DFT results

| crystal | space group | system | theory | remark | V/N [Å³ per atom] | lab value |
|---|---|---|---|---|---|---|
| Fe2CoNi | P3m1 | - | PBE | - | 11.4 | - |
| LuInGa2O6 | R3 | +0.8% biaxial strain in the (0001) plane | PBEsol | - | 11.4 | - |
| WPt | Pmma | - | revTPSS | - | 14.9 | - |
| Ta3WC4 | C2/m | -3% biaxial strain in the (001) plane | PBE | - | 10.6 | - |
| HfTiV2O8 | Cm | +1.2% biaxial strain in the (010) plane | PBEsol | - | 12.0 | - |
| SnZn2SeTe2 | P-3m1 | - | PET-OMat-S (machine-learned potential) | - | 25.0 | - |
| Sr2BiTaO6 | P4/mmm | - | PBE | - | 15.7 | - |
| Cd5Zn3SSe7 | R3m | -3.6% biaxial strain in the (0001) plane | PBEsol | - | 24.4 | - |
| CoPdCu | P-3m1 | -1.5% biaxial strain in the (0001) plane | SevenNet-0 (machine-learned potential) | - | 12.7 | - |
| RuCo2NiSi8 | Cmmm | at 2.5 GPa | CHGNet 0.3.0 (machine-learned potential) | doubtful: it relaxed to a cell whose proportions differ from the given one's by over 8% | 13.4 | - |
| SrAsFeSnO6 | R3 | - | PET-OMat-S (machine-learned potential) | - | 13.5 | - |
| Ge2SiN4 | Pm | - | PET-OMat-S (machine-learned potential) | - | 12.0 | - |
| Au2Cl3 | R-3c | - | SevenNet-l3i5 (machine-learned potential) | - | 23.5 | - |
| SrCaAl2O6 | P4/mmm | -1.5% uniaxial strain along [001] | PBE | - | 10.8 | - |
| SrTiO3 | R3m | - | PBEsol | - | 11.8 | SrTiO3 (Pm-3m): volume 11.85 Å³/atom (diffraction) |
| TlNaPb2I6 | P4/mmm | - | PBEsol | - | 47.8 | - |
| 10H-SiC | P3m1 | +1.2% uniaxial strain along [1-100] | GFN1-xTB (tight binding) | - | 11.4 | unstrained SiC (P3m1): volume 10.34 Å³/atom (diffraction) |
| GeSi4 | R3m | -2% uniaxial strain along [0001] | Tersoff (force field) | - | 20.3 | - |
| Li2InSi | P63/mmc | at 2 GPa | PET-MAD-S 1.6 (machine-learned potential) | - | 19.1 | - |
| face-centered cubic Ir | - | - | PBE | - | 14.5 | volume 14.15 Å³/atom (diffraction) |
| wurtzite HgS | P63mc | started as wurtzite | r2SCAN+D3(BJ) | - | 25.8 | HgS (F-43m): volume 25.05 Å³/atom (diffraction) |
| KScTi2O6 | Pmm2 | - | r²SCAN | - | 12.5 | - |
| Pb4SnSeTe4 | Imm2 | +2.4% uniaxial strain along [001] | PET-OMat-S (machine-learned potential) | - | 34.3 | - |
| alpha-Co | P63/mmc | +1.2% biaxial strain in the (0001) plane | EAM (force field) | - | 11.3 | unstrained Co (P63/mmc): volume 11.07 Å³/atom (diffraction) |